{"compound": "CsNO3", "space_group": "P31", "method": "DFT-PBEsol", "average volume per atom [Å³ per atom]": 17.3, "measured": "volume = 18.00 Å³/atom (diffraction)"}
{"compound": "pyrochlore Sn₂Ta₂O₇", "system": "r2SCAN-optimized structure", "method": "DFT-HSE06", "computed bandgap energy [eV]": 2.27}
{"compound": "delafossite PdCrO₂", "method": "HSE06+D3", "remark": "in its own antiferromagnetic order", "net magnetization [μ_B/atom]": 0.00}
{"compound": "LuSi", "space_group": "Cmcm", "method": "LAK", "average volume per atom [Å³ per atom]": 20.1}